Calculated properties

SevenNet-l3i5 (machine-learned potential) predicts that Al3MnSr [Pm-3m, no. 221] has a Hill-averaged shear modulus G_H of 23.10 GPa, a VRH Young's modulus of 62.86 GPa, a C11 of 179.9 GPa, a C12 of 22.94 GPa, a C44 of 6.80 GPa and a frequency of the highest optical mode at Γ in the computed cell of 389.3 1/cm. PET-OMat-S (machine-learned potential) predicts that Nb2P [Pnma, no. 62] has a Hill-averaged shear modulus G_H of 88.05 GPa, a VRH Young's modulus of 229.5 GPa, a ν_H of 0.303, a longitudinal wave speed c_L in a polycrystal of 6.459 km/s, a transverse sound velocity v_t of the polycrystalline aggregate of 3.432 km/s and an elastic-constant Debye temperature T_D of 452.6 K. PET-OMat-S (machine-learned potential) gives ZnPd3V2 [P4/mmm, no. 123] a Hill-averaged shear modulus G_H of 76.71 GPa, a VRH Young's modulus of 200.3 GPa, a C11 of 311.7 GPa, a C12 of 74.19 GPa, a C13 of 129.6 GPa and a C33 of 254.4 GPa. SOGGA11 gives indium(I) selenide [Pn-3m, no. 224] a Hill-averaged shear modulus G_H of 2.38 GPa, a VRH Young's modulus of 6.66 GPa, a C11 of 11.77 GPa, a C12 of 10.15 GPa and a C44 of 4.73 GPa. PET-OMat-S (machine-learned potential) gives PbFe5 [Cmmm, no. 65] a Hill-averaged shear modulus G_H of 51.19 GPa, a VRH Young's modulus of 133.0 GPa, a ν_H of 0.299, a longitudinal wave speed c_L in a polycrystal of 4.275 km/s, a transverse sound velocity v_t of the polycrystalline aggregate of 2.288 km/s and an elastic-constant Debye temperature T_D of 317.5 K. PET-OMAD-S (machine-learned potential) gives InTi2Si [P4/mmm, no. 123] a Hill-averaged shear modulus G_H of 46.84 GPa, a VRH Young's modulus of 124.0 GPa, a C11 of 216.8 GPa, a C12 of 58.67 GPa, a C13 of 73.56 GPa and a C33 of 207.3 GPa. PET-OMat-S (machine-learned potential) predicts that TiCo7 [P-6m2] has a Hill-averaged shear modulus G_H of 74.53 GPa, a VRH Young's modulus of 194.4 GPa, a C11 of 273.5 GPa, a C12 of 137.0 GPa, a C13 of 89.24 GPa and a C33 of 308.9 GPa. PET-OMAD-S (machine-learned potential) predicts that MgAg2GeTe4 [P1] has a Hill-averaged shear modulus G_H of 13.83 GPa, a VRH Young's modulus of 37.44 GPa, a frequency of the highest optical mode at Γ in the computed cell of 253.2 1/cm, a relative energy E_rel (reference: I-42m ordering) of 0.708 meV per atom, a ν_H of 0.354 and a longitudinal wave speed c_L in a polycrystal of 3.343 km/s. PET-OMat-S (machine-learned potential) predicts that InCuSeS [C2, no. 5] (ordering with P1 symmetry, 50% of pairs unlike) has a Hill-averaged shear modulus G_H of 19.92 GPa, a VRH Young's modulus of 53.25 GPa, a frequency of the highest optical mode at Γ in the computed cell of 313.8 1/cm, a relative energy E_rel (reference: Cc ordering) of 55.13 meV per atom, a ν_H of 0.337 and a longitudinal wave speed c_L in a polycrystal of 3.986 km/s. MACE-MPA-0 (machine-learned potential) predicts that Pb2SnSi13 [P-42m, no. 111] has a Hill-averaged shear modulus G_H of 29.69 GPa, a VRH Young's modulus of 77.76 GPa, a C11 of 98.84 GPa, a C12 of 50.16 GPa, a C13 of 53.65 GPa and a C33 of 99.53 GPa. MACE-MPA-0 (machine-learned potential) gives Hg2Mn2SeTe3 [Cm, no. 8] a Hill-averaged shear modulus G_H of 12.68 GPa, a VRH Young's modulus of 34.49 GPa, a ν_H of 0.359, a longitudinal wave speed c_L in a polycrystal of 3.098 km/s, a transverse sound velocity v_t of the polycrystalline aggregate of 1.451 km/s and an elastic-constant Debye temperature T_D of 150.8 K. PET-OMat-S (machine-learned potential) gives Fe3Ta2Nb [P4/mmm, no. 123] a Hill-averaged shear modulus G_H of 52.81 GPa, a VRH Young's modulus of 145.5 GPa, a C11 of 265.6 GPa, a C12 of 165.0 GPa, a C13 of 164.4 GPa and a C33 of 267.9 GPa. MACE-MPA-0 (machine-learned potential) gives In6Au3Pd [P3m1, no. 156] a Hill-averaged shear modulus G_H of 14.35 GPa, a VRH Young's modulus of 39.77 GPa, a C11 of 71.14 GPa, a C12 of 50.48 GPa, a C13 of 47.89 GPa and a C33 of 89.89 GPa. PET-OMat-S (machine-learned potential) predicts that Au3Ba6Sb2As [C2/m, no. 12] (C2/m ordering) has a Hill-averaged shear modulus G_H of 14.83 GPa, a VRH Young's modulus of 38.40 GPa, a frequency of the highest optical mode at Γ in the computed cell of 110.5 1/cm, a relative energy E_rel (reference: Immm ordering) of 0.161 meV per atom, a ν_H of 0.295 and a longitudinal wave speed c_L in a polycrystal of 2.727 km/s. PET-OMat-S (machine-learned potential) gives Ti2HfVN4 [R3m] a Hill-averaged shear modulus G_H of 145.4 GPa, a VRH Young's modulus of 365.4 GPa, a C11 of 426.4 GPa, a C12 of 141.6 GPa, a C13 of 175.0 GPa and a C33 of 418.3 GPa. PBEsol gives lithium orthotantalate [I-43m, no. 217] a Hill-averaged shear modulus G_H of 64.68 GPa, a VRH Young's modulus of 160.3 GPa, a C11 of 158.3 GPa, a C12 of 74.51 GPa and a C44 of 86.51 GPa. SevenNet-l3i5 (machine-learned potential) gives SnCr5 [Cmmm, no. 65] a Hill-averaged shear modulus G_H of 34.91 GPa, a VRH Young's modulus of 98.72 GPa, a ν_H of 0.414, a longitudinal wave speed c_L in a polycrystal of 5.453 km/s, a transverse sound velocity v_t of the polycrystalline aggregate of 2.089 km/s and an elastic-constant Debye temperature T_D of 299.2 K. PBEsol+D3(BJ) predicts that carbon diselenide [P4_2/mnm, no. 136] (at a pressure of 0.5 GPa) has a Hill-averaged shear modulus G_H of 5.82 GPa, a VRH Young's modulus of 15.77 GPa and a ν_H of 0.355. PET-OMat-S (machine-learned potential) predicts that vanadium aluminum carbide [R-3m, no. 166] has a Hill-averaged shear modulus G_H of 76.06 GPa, a VRH Young's modulus of 195.4 GPa, a relative total energy (P63/mmc phase taken as zero) of 71.51 meV per atom, a ν_H of 0.285, a longitudinal wave speed c_L in a polycrystal of 7.277 km/s and a transverse sound velocity v_t of the polycrystalline aggregate of 3.992 km/s. Measurements on V2AlC (211 MAX phase, P63/mmc) find a Poisson's ratio of 0.2 and a transverse speed of sound of 4913 m/s. Measurements on V2AlC (P63/mmc) find a shear modulus of 116 GPa (polycrystal, ultrasonic speeds of sound), a Young's modulus of 277 GPa (polycrystal, ultrasonic speeds of sound) and a longitudinal speed of sound of 7.989 km/s (polycrystal, ultrasonic speeds of sound). PET-OMAD-S (machine-learned potential) gives AlYN2 [C2/m, no. 12] a Hill-averaged shear modulus G_H of 119.4 GPa, a VRH Young's modulus of 290.1 GPa, a ν_H of 0.215, a longitudinal wave speed c_L in a polycrystal of 7.981 km/s, a transverse sound velocity v_t of the polycrystalline aggregate of 4.810 km/s and an elastic-constant Debye temperature T_D of 700.0 K. MACE-MPA-0 (machine-learned potential) gives CdB2GeO6 [R-3, no. 148] a Hill-averaged shear modulus G_H of 67.63 GPa, a VRH Young's modulus of 174.0 GPa, a C11 of 326.0 GPa, a C12 of 110.3 GPa, a C13 of 77.86 GPa and a C33 of 146.3 GPa. PET-OMat-S (machine-learned potential) predicts that magnesium germanium arsenide [P-4m2, no. 115] has a Hill-averaged shear modulus G_H of 23.25 GPa, a VRH Young's modulus of 60.35 GPa, a C11 of 81.98 GPa, a C12 of 23.93 GPa, a C13 of 38.98 GPa and a C33 of 81.45 GPa. MACE-MPA-0 (machine-learned potential) gives CoPt4Fe5 [Pmmm, no. 47] a Hill-averaged shear modulus G_H of 75.31 GPa, a VRH Young's modulus of 200.5 GPa, a ν_H of 0.331, a longitudinal wave speed c_L in a polycrystal of 4.670 km/s, a transverse sound velocity v_t of the polycrystalline aggregate of 2.347 km/s and an elastic-constant Debye temperature T_D of 328.4 K. MACE-MPA-0 (machine-learned potential) gives PbFeHf2 [Cmcm, no. 63] a Hill-averaged shear modulus G_H of 40.85 GPa, a VRH Young's modulus of 107.2 GPa, a ν_H of 0.312, a longitudinal wave speed c_L in a polycrystal of 3.386 km/s, a transverse sound velocity v_t of the polycrystalline aggregate of 1.770 km/s and an elastic-constant Debye temperature T_D of 218.1 K.